First-principles data

crystal, symmetry, case, functional, remark, result, experiment
Na2B8O13, P21/c, -, BLYP, -, unit-cell parameter a 8.780 Å; length of lattice vector b 18.243 Å; cell parameter along the c axis 6.707 Å; unit cell parameter beta 93.55 °, -
β-cesium sulphate, -, -, vdW-DF-cx, -, volume 19.9 Å³ per atom, volume 20.00 Å³/atom (diffraction)
type-a potassium trifluorocuprate(II), -, -, RPBE, -, m_spin(Cu) 0.61 μ_B, "ordered moment 0.54 μB (tetragonal polytype, I4/mcm, for Cu)"
Na₂MnGe₂Se₆, "I4/mcm, no. 140", -, revPBE+D3, D3 may have made this false, enthalpy of formation -0.61 eV per atom, -
CsCl-type YCu, -, -, rev-vdW-DF2, -, unit-cell parameter a 3.454 Å, "a = 3.476 Å (CsCl type, 298 K)"
Cs2AgBiBr6, Fm-3m, -, SCAN, -, volume 36.0 Å³ per atom, -
strontium dioxide, "I4/mmm, no. 139", -, vdW-DF-cx, -, unit-cell parameter a 3.521 Å; cell parameter along the c axis 6.667 Å, "a = 3.567, c = 6.616 Å (tetragonal CaC2 type)"
7M weberite calcium pyrotantalate, -, r2SCAN+rVV10 optimized structure, r2SCAN, "of the electrons alone, at long wavelengths", refractive index 2.08; birefringence 0.0115, -
rhodochrosite (manganous carbonate), "R3̄c, no. 167", -, "optB88-vdW, Reuss's bound, as under hydrostatic pressure", -, bulk modulus B 102 GPa, bulk modulus 114 GPa (rhodochrosite)
tetragonal trizinc diphosphide, -, -, RPBE, -, enthalpy of formation -0.21 eV per atom, formation enthalpy -165.3 kJ/mol (298 K)
Bi₄GeTe₇, "P3̄m1, no. 164", -, AM05, -, volume 32.9 Å³ per atom, -
chalcopyrite cadmium germanium diphosphide, "I4̄2d, no. 122", -, r2SCAN+D3, -, volume 22.1 Å³ per atom, volume 22.15 Å³/atom (diffraction)
B19 TiPt, Pmma, -, PBE, -, unit-cell parameter a 4.633 Å; length of lattice vector b 2.775 Å; cell parameter along the c axis 4.880 Å, "a = 4.55 Å (powder, X-ray diffraction, on the paper's own axes)"
aluminium antimonide, -, -, r2SCAN+D4, -, highest Γ phonon frequency (with NAC) 337 1/cm; LO phonon frequency at Γ 337 1/cm, "zone-centre LO phonon 345 cm⁻¹ (zincblende, 298 K)"
paraelectric antimony sulphoiodide, "Pnma, no. 62", -, "OFR2, Reuss's bound, as under hydrostatic pressure", -, bulk modulus B 16 GPa, -
BaFeSi₄O₁₀, "P4/ncc, no. 130", -, PBE0, -, enthalpy of formation -2.84 eV per atom, -
lacunar spinel GaMo₄S₈, "F4̄3m, no. 216", -, rVV10, -, volume 18.6 Å³ per atom, volume 17.77 Å³/atom (diffraction)
BaMgF4, Cmc21, -, "r2SCAN+D3, Reuss's bound, as under hydrostatic pressure", -, bulk modulus B 57 GPa, "bulk modulus 60.65 GPa (orthorhombic, 293 K, adiabatic, Hill average of single-crystal constants, ultrasonic pulse)"
wolframite indium orthotantalate, "P2/c, no. 13", -, optB88-vdW, -, unit-cell parameter a 4.865 Å; length of lattice vector b 5.850 Å; cell parameter along the c axis 5.206 Å; unit cell parameter beta 91.28 °, "a = 4.826, b = 5.775, c = 5.155 Å (wolframite, powder XRD, on the paper's own axes)"
cubic double perovskite barium magnesium tungstate, -, -, SCAN, without LO-TO splitting, ω_max(Γ) 816 1/cm, "highest zone-centre phonon 812 cm⁻¹ (powder, Raman)"
CsCl-type LaAg, "Pm3̄m, no. 221", -, HSE06+D3, -, unit-cell parameter a 3.746 Å, "a = 3.78 Å (CsCl type, 298 K)"
tetragonal zircon bismuth vanadium tetraoxide, "I4₁/amd, no. 141", -, vdW-DF3-opt2, -, bulk modulus B 119 GPa, BiVO4 (C2/c): bulk modulus 150 GPa
rock-salt RbCl, Fm-3m, -, B3LYP, -, ε(0) 5.5, "static permittivity 4.77 (NaCl structure, 200 K)"
claudetite (arsenious oxide), "P2₁/c, no. 14", r2SCAN+rVV10 optimized structure, r2SCAN0, -, calculated lowest direct bandgap 6.22 eV, band gap 4.0 eV (monoclinic)
orthorhombic diantimony trisulfide, -, -, LDA, -, elastic tensor component C33 68.1 GPa; elastic tensor component C44 35.5 GPa; elastic tensor component C66 11.5 GPa, -
thallium tetrathiophosphate, "Pnma, no. 62", -, optB86b-vdW, -, enthalpy of formation -0.45 eV per atom, -
Cu3Au-type ScPt₃, -, -, r2SCAN+D4, -, net magnetization 0.00 μB per atom, -
ReB4, P63/mmc, -, revPBE+D3, -, elastic tensor component C33 1072 GPa; elastic tensor component C44 195 GPa; elastic tensor component C66 238 GPa, -
argyrodite Ag₈GeS₆, -, -, vdW-DF-cx, it relaxed far from the starting structure, unit-cell parameter a 14.980 Å; length of lattice vector b 7.369 Å; cell parameter along the c axis 10.487 Å, "a = 15.147, b = 7.47, c = 10.585 Å (298 K, powder XRD, on the paper's own axes)"
Ba₃Dy₂P₄S₁₆, "Pbcn, no. 60", -, B3LYP, -, enthalpy of formation -1.34 eV per atom, -
rocksalt lithium chloride, -, -, r2SCAN, -, unit-cell parameter a 5.113 Å, a = 5.15 Å (rock salt)
corundum-type Mg4Ta2O9, P-3c1, -, PBE0, "of the electrons alone, at long wavelengths", refractive index 1.86; birefringence 0.0203, -